First-principles data

When trigonal Al3As5Ga3P [P3m1, #156] (fixed In3Al3PAs5 cell) is calculated with HSE06, the theoretical E_g^dir is 1.316 eV.

When orthorhombic cobalt diantimonide (CoSb2) [Pnnm, #58] is calculated with PBEsol, the calculated density is 8.550 g/cm^3, the average distance from each atom to its closest neighbor is 2.515 angstrom, the lattice parameter a is 5.548 angstrom, the lattice parameter b is 6.330 angstrom, the cell parameter along the c axis is 3.345 angstrom and the Co-site bond length averaged over the 6 nearest neighbours is 2.521 angstrom. Experimentally, CoSb2 (P21/c) has a density of 8.34 g/cm³ (300 K).

We ran LDA on HfNb3O8 [Immm] and found that its DOS near E_F (about ±0.4 eV) is 0.533 states/eV per atom.

We ran PBEsol on cubic Ag4OS [P-43m, #215] (remark: without LO-TO splitting) and found that its maximum zone-center phonon frequency (no LO-TO splitting) is 515 cm⁻¹.

We ran r2SCAN on trigonal C5Si4Sn [P3m1, #156] (ε_biax = +1.5% in the (0001) plane) and found that its m_h* (harmonic average over directions) is 0.592 m_e.

We ran rev-vdW-DF2 on monoclinic B8MoW [C2/m, #12] and found that its DOS near E_F (about ±0.2 eV) is 0.095 states/eV per atom.

When FeCoO2 [P-3m1] is calculated with PBEsol, the DOS near E_F (about ±0.4 eV) is 1.057 states/eV per atom, the spin polarization near E_F is -69.03 %, the maximum local spin moment is 3.621 μ_B and the energy relative to the P3m1 ordering is 4.861 meV/atom.

We ran PBE on rhombohedral BiIn5 [R-3m, #166] and found that its volume per atom is 33.1 Å³ per atom.

We ran HSE06@PBE on InYO3 [P3m1] and found that its theoretical band-gap energy is 3.51 eV. Experimentally, InYO3 (P63cm) has a band gap of 3.8 eV (powder, diffuse reflectance edge).

When rhombohedral AlGaIn2O6 [R3, #146] ((0001) biaxial strain, ε_∥ = -4.5%, ε_⊥ = 0) is calculated with PBEsol, the E(ε) − E(0) is 77.73 meV/atom and the average in-plane stress (tensile positive) is -28.24 GPa.

When a 2D sheet of ClScTe is calculated with PBE, the conduction band minimum below the vacuum level is 4.97 eV.

When tetragonal Al2GaInN4 [P-42m, #111] (ε_biax = +1% in the (001) plane) is calculated with PBEsol, the volume per atom is 11.9 Å³ per atom.

When delta3-molybdenum mononitride (ε_biax = -2% in the (0001) plane) is calculated with PBEsol, the (0001) out-of-plane strain is 1.268 %.

We ran PET-OMat-S (machine-learned potential) on Na5Cl4Br [I4/mmm] and found that its elastic constant C44 is 11.89 GPa.

When monoclinic Mn5O8 [C2/m, #12] is calculated with PBEsol (remark: doubtful: this method may have relaxed the cell to another structure than the given one), the volume per atom is 10.0 Å³ per atom. When it is measured, the volume is 10.42 Å³/atom (diffraction).

When tetragonal CCd2Mn6N [P4/mmm, #123] is calculated with PBE, the spin polarization near E_F is -24.57 % and the maximum local spin moment is 3.145 μ_B.